Calculated properties

formula; symmetry; system; measured; method; result
hexagonal Co1 Cu1; P-6m2; -; -; MACE-MPA-0 (machine-learned potential); volume 11.4 Å³ per atom
monoclinic Pt2 Ru1 Te6; C2/m; -; -; vdW-DF-C09; density of states within about 0.2 eV of the Fermi level 0.474 states/eV per atom
hexagonal Pb3 Y5; P63/mcm; -; -; DFT-r2SCAN; volume 29.4 Å³ per atom
rhombohedral Ca1 O2 Sr1; R-3m; -; -; PW91; volume 15.8 Å³ per atom
cubic Laves phase CaAl2; -; at 1 GPa; CaAl2 (Fd-3m) at ambient pressure: volume 21.49 Å³/atom (diffraction); PET-MAD-S 1.6 (machine-learned potential); volume 20.9 Å³ per atom
orthorhombic Cd1 O5 Sn2; Cmcm; -; -; MACE-MPA-0 (machine-learned potential); bulk modulus 130 GPa
CdHgZn3Te5; Cc; -; -; DFT-PBEsol; volume 30.2 Å³ per atom
orthorhombic Bi1 O6 Pb2 Ta1; Pmm2; -; -; rev-vdW-DF2; mean electron effective mass 0.54 electron masses
GaAlP2; Cm; +2.4% uniaxial strain along [010]; -; PBEsol+D3(BJ); mean electron effective mass 0.33 electron masses
KSrCO3F; P-6m2; +4.5% uniaxial strain along [0001]; -; DFT-r2SCAN; static dielectric constant 10.5
AuAgZn6; R-3m; -; -; PET-OMat-S (machine-learned potential); volume 15.6 Å³ per atom
zinc-blende AlP; F-43m; +2.25% biaxial strain in the (001) plane; -; DFT-r2SCAN; lowest optical phonon at the zone centre (negative if imaginary) 422.8 cm⁻¹
β-Y2Si2O7; C2/m; -; -; DFT-PBEsol; mean distance from the Y site to its 6 nearest neighbours 2.258 Å
L12 TiAl3; -; -; -; DFT-PBEsol; volume 15.4 Å³ per atom
monoclinic Ge1 Ni6 Pt2 Si7; Pm; -; -; DFT-PBE; formation energy -0.51 eV per atom
tetragonal Ge1 O2 Sn1; P4/nmm; -; -; rVV10; volume 16.8 Å³ per atom
rhombohedral Au1 In1 S1 Te1; R3m; -; -; PBE+D3(BJ); "density 7.004 g/cm³; mean distance to the nearest neighbour 2.550 Å; lattice constant a 4.295 Å; lattice constant c 20.98 Å; mean distance from the In site to its first shell of neighbours 2.440 Å"
Ge1 S1; -; nanosheet, +1.5% biaxial strain in its plane; -; RPBE; electron affinity 3.10 eV
Cd1 F2; -; nanosheet, +2% biaxial strain in its plane; -; DFT-r2SCAN; mean electron effective mass 0.54 electron masses
tetragonal Ba2 Nb1 O6 Y1; P4/mmm; -; Ba2 Nb1 O6 Y1 (Fm-3m): band gap 3.8 eV (powder, diffuse reflectance); HSE06@PBE; computed smallest direct gap 2.240 eV
tetragonal O6 Pb2 Ti1 Zr1; P4mm; -; -; MACE-MPA-0 (machine-learned potential); volume 14.7 Å³ per atom
rhombohedral Cd1 Cu1 O2; R3m; -; -; DFT-PBE; volume 14.2 Å³ per atom
tetragonal Mo1 O6 Sr2 V1; P4/mmm; -; -; DFT-PBE; density of states within about 0.2 eV of the Fermi level 0.347 states/eV per atom
rhombohedral Sb2Se3; R-3m; -; -; PBE+D3(BJ); lowest optical phonon at the zone centre (negative if imaginary) 55.06 cm⁻¹